DFT results

Q: What does r2SCAN give for Cl6HgMnNa2 in R3, rhombohedral (AFM, alternating (10-10) planes)?
A: The volumetric mass density is 3.577 g/cm^3 and the average distance from each atom to its closest neighbor is 2.582 Å.

Task: estimate the PET-MAD-S 1.6 (machine-learned potential) result for Cl6PbRa in R-3, rhombohedral.
Answer: bulk modulus B_0 19 GPa

Q: What does r2SCAN give for MgO5Zn4 in Immm, orthorhombic (biaxially strained by +1% in the (001) plane)?
A: The maximum distance from Zn to its first-shell neighbors is 2.152 Å and the out-of-plane strain ε_⊥ for the (001) orientation is -0.756 %.

Q: What does TASK give for bcc argon (remark: doubtful)?
A: The directionally averaged hole effective mass (harmonic mean) is 4.713 m0.

Q: What does rSCAN give for ZrSnSe2S2 in P-4 (at 6 GPa)?
A: The cell volume per atom is 24.9 Å³/atom.

Task: estimate the HSE06 result for As2In3La in P-3m1, trigonal (in the unit cell of Li3LaAs2).
Answer: computed band-gap energy 0.00 eV

Q: What does SevenNet-l3i5 (machine-learned potential) give for TaCo4Al3 in I4/mmm?
A: The bulk modulus B_0 is 197 GPa.

Q: What does HSE06 give for Ba6AlSnSb in P-6 (remark: doubtful: it includes the strain energy of another functional's geometry)?
A: The formation energy per atom is -0.62 eV/atom.

Task: estimate the DD-r2SCANH result for 4H-stannic sulfide.
Answer: computed band-gap energy 2.52 eV
Measurements on it find a band gap of 2.22 eV (4-layer polytype, optical absorption).

Task: estimate the rev-vdW-DF2 result for Ga7InSe6Te2 in P3m1, trigonal (biaxially strained by +1.6% in the (0001) plane).
Answer: cell volume per atom 27.6 Å³/atom

Task: estimate the r2SCAN-L result for SrMgSn2Se4 in Cmmm (-1.5% biaxial strain in the (100) plane).
Answer: optical reflectance for 589 nm light 48.77 %, refractive index at 589 nm 3.760, extinction coefficient k at 589 nm 2.588, refractive index at 193 nm 1.550 and extinction coefficient k at 193 nm 1.833

Task: estimate the PBEsol result for B2Co2La in I4/mmm, tetragonal (uniaxial [001] strain of +3%).
Answer: cell volume per atom 13.0 Å³/atom

Q: What does r2SCAN+rVV10 give for TaV2Ni6Zn3 in Cmmm?
A: The computed band-gap energy is 0.00 eV.

Q: What does BEEF-vdW give for KCaNb2O6 in Cmmm (+4.5% shear strain between [010] and [001])?
A: The D(E) averaged from about 0.2 eV below to about 0.2 eV above E_F is 0.189 states/eV per atom.

Task: estimate the SCAN+rVV10 result for BiGaO6Te in P312, trigonal.
Answer: directionally averaged hole effective mass (harmonic mean) 0.607 m0

Task: estimate the PBEsol result for Cl5STl2V in I4mm, tetragonal (biaxially strained by +3% in the (001) plane).
Answer: computed band-gap energy 0.58 eV